Simulation summary

compound & symmetry & case & experiment & functional & remark & result \\
\hline
tetragonal HfTiMnPt & P4mm & - & - & PET-OMat-S (machine-learned potential) & - & volume 15.8 Å³ per atom \\
trigonal Sc$_{3}$TiSn$_{2}$N$_{2}$ & P3m1 & - & - & PBEsol & - & formation energy -1.37 eV per atom \\
In2Ga2PAs3 & R3m & - & - & PBEsol & - & lowest optical phonon at the zone centre (negative if imaginary) 37.46 cm⁻¹; mean lattice thermal conductivity at 300 K 14.90 W/(m K); lattice thermal conductivity across the c axis at 300 K 15.94 W/(m K); mean lattice thermal conductivity at 300 K with a single isotope of each element 14.99 W/(m K) \\
ZrTiNi2Ge4 & P4mm & at 5 GPa & - & PBEsol & - & volume 14.5 Å³ per atom \\
RbK₂TlCl₄ & P2/m, no. 10 & - & - & WC & - & volume 31.8 Å³ per atom \\
tetragonal NaTbO$_{2}$ & I4$_{1}$/amd & +1% biaxial strain in the (001) plane & - & PBEsol & without LO-TO splitting & highest zone-center phonon 397 cm⁻¹ \\
trigonal ScZr$_{2}$N$_{3}$ & P-3m1 & - & - & r2SCAN & doubtful: two programs disagree under PBEsol & formation energy -2.05 eV per atom \\
orthorhombic Al$_{5}$N$_{2}$P$_{2}$As & Imm2 & - & - & r2SCANh & - & calculated band gap 1.99 eV \\
InGa5Bi6 & P3m1 & -1% biaxial strain in the (0001) plane & - & PET-OMAD-S (machine-learned potential) & - & volume 32.3 Å³ per atom \\
AcAg2BSe4 & I222 & - & - & r2SCAN & - & hole mass (harmonic mean over directions) 0.363 m_e \\
cubic ScNi & Pm-3m & - & volume = 15.94 Å³/atom (diffraction) & LDA & - & volume 14.6 Å³ per atom \\
monoclinic TiHf$_{2}$NbC$_{2}$ & Pm & - & - & r2SCAN+rVV10 & - & calculated band gap 0.00 eV \\
CaBaTi2O6 & Amm2 & - & - & LDA & without LO-TO splitting & highest zone-center phonon 801 cm⁻¹ \\
monoclinic MoAs$_{2}$ & C2/m & at 20 GPa & - & PBEsol & - & elastic Debye temperature 493.4 K \\
Ba2ScTiO6 & Fm-3m & - & - & PBEsol & - & Poisson's ratio (Hill average) 0.267; longitudinal speed of sound in a polycrystal 6.763 km/s; transverse speed of sound in a polycrystal 3.815 km/s; elastic Debye temperature 532.1 K \\
tetragonal BaAl$_{2}$AuZn & I4mm & - & - & vdW-DF-cx & - & density of states within about 0.2 eV of the Fermi level 0.527 states/eV per atom \\
orthorhombic ZrPtZn & Cmcm & - & - & HSE03 & - & density of states within about 0.2 eV of the Fermi level 0.351 states/eV per atom \\
Al2B3N4P & Imm2 & - & - & TASK & doubtful & electron effective mass 0.36 electron masses \\
monoclinic Ca$_{5}$NbO$_{6}$ & C2/m & +2.4% uniaxial strain along [100] & - & r2SCAN & - & density of states within about 0.4 eV of the Fermi level 0.513 states/eV per atom; energy relative to the unstrained cell 4.410 meV/atom; uniaxial stress, positive in tension 4.494 GPa \\
In2AlN3 & Pm & - & - & SevenNet-0 (machine-learned potential) & - & volume 14.1 Å³ per atom \\
rhombohedral SrLaPSe & R3m & +1.6% biaxial strain in the (0001) plane & - & r2SCAN & - & lattice constant a 4.433 Å; lattice constant c 21.26 Å; density 4.633 g/cm³; mean distance to the nearest neighbour 3.060 Å; shortest distance from Se to its first shell of neighbours 3.164 Å; longest distance from Se to its first shell of neighbours 3.187 Å \\
tetragonal TaAgPtZn & I-4m2 & - & - & HSE06 & doubtful: it relaxed to a cell whose proportions differ from the given one's by over 8% & calculated band gap 0.00 eV \\
layered perovskite NaLaTiO$_{4}$ & - & - & - & CAM-B3LYP & - & calculated band gap 7.10 eV \\
Sn3Ge3Pb2 & R3m & - & - & rev-vdW-DF2 & - & formation energy 0.15 eV per atom \\